Simulation summary

compound, symmetry, case, experimental value, theory, result
Ga₅Ni₂RhRu₂, R3̄m, "under uniaxial strain of +1% in the [0001] direction, other dimensions fixed", -, r2SCAN meta-GGA, electronic density of states near the Fermi level (within about 0.2 eV) 0.390 states/eV per atom; E_strained − E_unstrained 1.063 meV atom⁻¹; σ_uniaxial (tensile > 0) 2.957 GPa
BiInPd₄Mn₂, R3̄m, -, -, HSE06 hybrid DFT, calculated band-gap energy 0.00 eV
AlHg₂AuS₄, I4̄2m, -, -, mTASK, calculated band-gap energy 0.98 eV
C₁₃H₁₁Br₂N₂Sb, Cm, -, -, HSE06 hybrid DFT, calculated smallest direct gap 3.003 eV
lithium hexafluorotantalate (LiTaF₆), P4₂/mcm, -, -, DFT (PBEsol), formation energy -3.18 eV per atom
AlLiSiGeO₆, P2, -, -, rigid-ion Morse (force field), volume per atom 13.9 Å3/atom
carbon diselenide (CSe₂), P4₂/mnm, optimized under 3 GPa with P41212 as input, -, HSE06+D3, density 3.741 g/cm^3; nearest-neighbor distance averaged over all atoms 1.682 angstrom; shortest interatomic distance involving C 1.682 angstrom
Ru₂Ge, P6̄2m, -, -, MACE-MPA-0 (machine-learned potential), VRH shear modulus G 69.87 GPa; Young's modulus (Voigt–Reuss–Hill average) 190.1 GPa; c11 287.9 GPa; c12 192.4 GPa; c13 190.8 GPa; c33 320.7 GPa
GaHfMg₂, P4/mmm, -, -, r2SCAN meta-GGA, density 6.474 g/cm^3; nearest-neighbor distance averaged over all atoms 2.922 angstrom; length of lattice vector a 4.133 angstrom; c lattice constant 4.458 angstrom; average nearest-neighbor distance at the 12-coordinate Ga site 3.000 angstrom
tin(II) selenide (SnSe), I4/m, external pressure of 1 GPa, "SnSe (orthorhombic layered Pmcn, Pnma) at ambient pressure: smallest direct gap 1.05 eV (300 K, polarised white-light reflection/transmission)", vdW-DF-cx, calculated smallest direct gap 1.239 eV
Bi₂Sr₅OSe, P4/mmm, -, -, SG4, B0 41 GPa
Al₃CuPtNi, Pmm2, external pressure of 2.5 GPa, -, r2SCAN meta-GGA, maximum first-shell Al–neighbour separation r_max 2.954 angstrom; dilatation ΔV/V -1.918 %
Au₄Cu₅Hf, C2/m, -, -, DFT (PBEsol), formation energy -0.16 eV per atom
strontium zincate (SrZnO₂), R3̄m, "biaxial ε∥ = -2%, (101̄0) plane", -, r2SCAN meta-GGA, electron band mass 0.55 m₀
TiHfPb₂O₆, I4/mmm, -, -, vdW-DF3-opt2, calculated band-gap energy 2.48 eV
Hg₂Cd₄SeSTe₄, C222, "biaxial ε∥ = +0.5%, (001) plane", -, PET-OMat-S+D3(BJ) (machine-learned potential), E_strained − E_unstrained 0.182 meV atom⁻¹; mean in-plane normal stress in the tension-positive convention 0.179 GPa
Ni₄PtPdMn₄, P4/m, -, -, DFT (PBEsol), calculated band-gap energy 0.00 eV
TiPtCo₂Ge, Amm2, external pressure of 6 GPa, -, r2SCAN meta-GGA, magnetization M 0.00 μ_B/atom
ZnCd₂PbSe₄, Cm, -, -, HSE06 hybrid DFT, calculated band-gap energy 1.15 eV
B₃AlSb₃As, Pmm2, -, -, vdW-DF-cx, electronic density of states near the Fermi level (within about 0.2 eV) 0.032 states/eV per atom
Mn₃Ni₅, I4/mmm, -, -, MACE-MPA-0 (machine-learned potential), volume per atom 12.0 Å3/atom
Al₂Ir₄WMo, P4/mmm, -, -, TM, electronic density of states near the Fermi level (within about 0.2 eV) 0.289 states/eV per atom
InFeSi₂, Cmcm, -, -, DFT (PBEsol), formation energy -0.16 eV per atom
Na2InH5, P4/mmm, -, -, PET-OMAD-S (machine-learned potential), volume per atom 14.4 Å3/atom